According to DFT (LDA), Cd5SeTe4 (I-4) has a calculated E_g of 0.6 eV. In experiments on Cd5SeTe4 (alloy, F-43m), the band gap is 1.43 eV (photoluminescence).
At the SG4 level, InPt₂Mg₃ (No. 123) shows a formation energy per atom of -0.6 eV per atom.
According to DFT (r2SCAN), Ti₄N (No. 221) has a K_0 of 166 GPa.
At the hybrid DFT (HSE06) level, Ni₂Ge (dinickel germanide) (No. 194) (+1% (112̄0) biaxial strain) shows a calculated E_g of 0.0 eV.
At the hybrid DFT (HSE06) level, NbWS2Te2 (P-6m2) shows a DOS within ~0.2 eV of E_F of 0.612 states/eV per atom.
At the rSCAN level, Mg3NP (Pm-3m) shows a calculated E_g of 2.2 eV.
According to DFT (r2SCAN), BaCsBr₃ (No. 140) has an effective mass of electrons of 0.40 m_e.
At the DFT (LDA) level, Ba2RuZnO6 (Fm-3m) (-2% uniaxial strain along [111]) (remark: not the ground state) shows a DOS within ~0.2 eV of E_F of 0.603 states/eV per atom, a spin polarisation of the electronic states near the Fermi level of 62.13 % and a largest atomic spin magnetic moment of 1.040 μB.
At the TASK level, zircon dysprosium orthovanadate shows a largest atomic spin magnetic moment of 4.825 μB. Experiment gives it an ordered moment of 9 μB (for Dy, 1.85 K).
At the GFN1-xTB (tight binding) level, ordered InP₀.₂₅As₀.₇₅ (No. 12) shows a V/N of 19 Å³ per atom.
According to sX-LDA, ScLaO₂Te (No. 107) has a calculated lowest direct band-gap energy E_dir of 2.442 eV.
According to hybrid DFT (HSE06), Al₃RhSc₃Si₂ (No. 189) has a DOS within ~0.2 eV of E_F of 0.249 states/eV per atom.
According to hybrid DFT (HSE06), CaYPt2 (P4/mmm) has a V/N of 21 Å³ per atom.
At the DFT (PBEsol) level, InScTe₂ (No. 194) shows a C33 of 75.67 GPa, a C44 of 30.03 GPa, a polycrystalline Poisson's ratio ν (Hill average) of 0.234, a longitudinal wave velocity of the polycrystalline aggregate of 3.417 km s⁻¹, a transverse elastic wave velocity in the polycrystal of 2.013 km s⁻¹ and a Debye characteristic temperature from elastic data of 216.2 K.
According to r²SCAN+rVV10, GeO (germanous oxide) (No. 186) has a V/N of 16 Å³ per atom.
At the hybrid DFT (HSE06) level, RbN₃ (rubidium azide) (No. 166) shows a calculated E_g of 5.1 eV.
At the hybrid DFT (HSE06) level, TiNbO4 (I-4m2) (+2% uniaxial strain along [001], other dimensions held) shows a calculated E_g of 0.0 eV.
According to mTASK, ordered Ge₀.₃Si₀.₇ (No. 119) has a calculated lowest direct band-gap energy E_dir of 1.116 eV.
At the TASK level, Tl₃InP₂Bi₂ (No. 5) shows a DOS within ~0.4 eV of E_F of 0.084 states/eV per atom.
According to PET-MAD-S 1.6 (machine-learned potential), Zr5Pt3 (P-4m2) has a lowest optical phonon frequency at Γ (imaginary shown as negative) of 58.29 cm-1.
At the r²SCAN+SOC level, Mg2BeHg3Te6 (P3m1) shows a formation energy per atom of -0.5 eV per atom.
According to DFT (LDA), NiAs-type titanium monoarsenide (under 6 GPa pressure) has a V/N of 16 Å³ per atom.
At the r²SCAN+rVV10 level, Pt₂B (No. 123) shows a formation energy per atom of -0.1 eV per atom.
At the DFT (PBEsol) level, MgYZnGe2 (P3m1) shows a resistivity ρ at 300 K of 18 micro-ohm cm.
At the rVV10 level, ScSb₃Se₆ (No. 160) shows a formation energy per atom of -0.6 eV per atom.
According to DFT (PBEsol), YRbS₂ (No. 166) (remark: without LO-TO splitting) has a highest phonon wavenumber at q = 0 (without LO–TO splitting) of 269 cm-1.
At the rigid-ion Morse (force field) level, Mg₂SiO₄ (dimagnesium silicate) (No. 70) shows a ΔE (vs. Fd3̄m phase) of 145.3 meV per atom.
According to DFT (LDA), Pb3CdTe4 (C2/m) has a K_0 of 51 GPa.
According to Stillinger-Weber (force field), ZnCd₆S₂Se₅ (No. 160) has a K_0 of 58 GPa.
According to PBEsol+D3(BJ)-ATM, MgHfIrAl (F-43m) has a formation energy per atom of -0.6 eV per atom.
According to DFT (PBEsol), ordered Cd₀.₅Zn₀.₅SnAs₂ (No. 82) (under 4.5 GPa pressure) has a lowest optical phonon frequency at Γ (imaginary shown as negative) of 36.45 cm-1.
At the hybrid DFT (HSE06) level, Sn₃CuO₄ (No. 25) (remark: doubtful: it includes the strain energy of another functional's geometry) shows a formation energy per atom of -1.0 eV per atom.